Simulation summary

Crystal  Symmetry  System  Functional  Remark  Result  lab value
MgPt2Sn3  Pn-3m, cubic  (111) face  r2SCAN  -  work function 4.18 eV  -
YPaSb2  P4/nmm, tetragonal  -  r2SCAN  -  density 7.76 g cm⁻³; decomposition energy (negative if stable) 15 meV atom⁻¹; cohesive energy per atom 4.89 eV/atom; DOS(E_F) 0.79 per eV per atom  -
YPtNbO6  P-31c  -  r2SCAN  -  density 6.84 g cm⁻³; cohesive energy per atom 6.12 eV/atom  -
Co16Si7BP8  P1, triclinic  (012) face, spin polarization neglected  r2SCAN  -  E_surf 2.17 J m⁻²  -
Na2ScHf2As3S2  I4/mmm, tetragonal  -  r2SCAN+rVV10  -  shear modulus μ 45 GPa; Young's modulus E 112 GPa  -
Mg24Zn4V3MoO32  P4/mmm  -  r2SCAN+U  -  average volume per atom 9.6 Å3/atom  -
CoIr14Ga15Al  R3m, rhombohedral  -  r2SCAN  -  density 14.70 g cm⁻³; decomposition energy (negative if stable) 27 meV atom⁻¹; cohesive energy per atom 5.32 eV/atom; DOS(E_F) 0.19 per eV per atom  -
BaY4Au4  Immm, orthorhombic  (010) face  r2SCAN  -  E_surf 0.48 J m⁻²  -
KBa4GaAs2Te3  P2_1/c, monoclinic  (11-1) face  r2SCAN+rVV10  -  E_surf 0.49 J m⁻²  -
AcAl2  Imma  -  r2SCAN  -  formation energy -0.39 eV/atom  -
ZnSi3C2N2  P-4m2  -  r2SCAN  -  shear modulus μ 157 GPa; Young's modulus E 381 GPa  -
Ca6MgRh2  Immm, orthorhombic  -  r2SCAN+rVV10  -  average volume per atom 29.0 Å3/atom  -
Na8Ca  I4/mmm, tetragonal  -  r2SCAN  -  density 1.08 g cm⁻³; decomposition energy (negative if stable) 28 meV atom⁻¹; cohesive energy per atom 1.16 eV/atom; DOS(E_F) 0.57 per eV per atom  -
CuReO4  P-43m, cubic  -  r2SCAN+U+rVV10  -  density 6.55 g cm⁻³; decomposition energy (negative if stable) 24 meV atom⁻¹  CuReO4 (phase not stated): density = 5.7 g/cm³
AgTcO4  I4_1/amd, tetragonal  -  r2SCAN  -  density 4.85 g cm⁻³; decomposition energy (negative if stable) 41 meV atom⁻¹; cohesive energy per atom 4.60 eV/atom  -
Mg2IrCu3  R-3m, rhombohedral  -  r2SCAN  -  shear modulus μ 52 GPa; Young's modulus E 139 GPa  -
MgCdS2  R32  (01-11) surface  r2SCAN  -  E_surf 0.38 J m⁻²  -
LiSiON  Pca2_1, orthorhombic  (010) face  r2SCAN  -  E_surf 0.74 J m⁻²  -
SrCd2Sb2  P-3m1, trigonal  -  r2SCAN+rVV10  -  compression modulus 45 GPa  -
Li18CaMg2Hf6Zr6N24  C2/m, monoclinic  neutral vacant N site (VN), at the N-rich extreme  r2SCAN  -  defect formation energy 4.28 eV  -
Nd12ScMg45  R3m, rhombohedral  -  r2SCAN  -  shear modulus μ 21 GPa; Young's modulus E 54 GPa  -
Li3Ag2AuGa6O12  C2/m, monoclinic  (401) face  r2SCAN  may be polar  E_surf 1.06 J m⁻²  -
HgIn2S4  R3m, rhombohedral  -  r2SCAN+rVV10  -  average volume per atom 23.2 Å3/atom  HgIn2S4 (Fd-3m): volume = 22.57 Å³/atom (diffraction)
Cu2NiGe  Pmmn, orthorhombic  -  r2SCAN+rVV10  -  average volume per atom 11.7 Å3/atom  -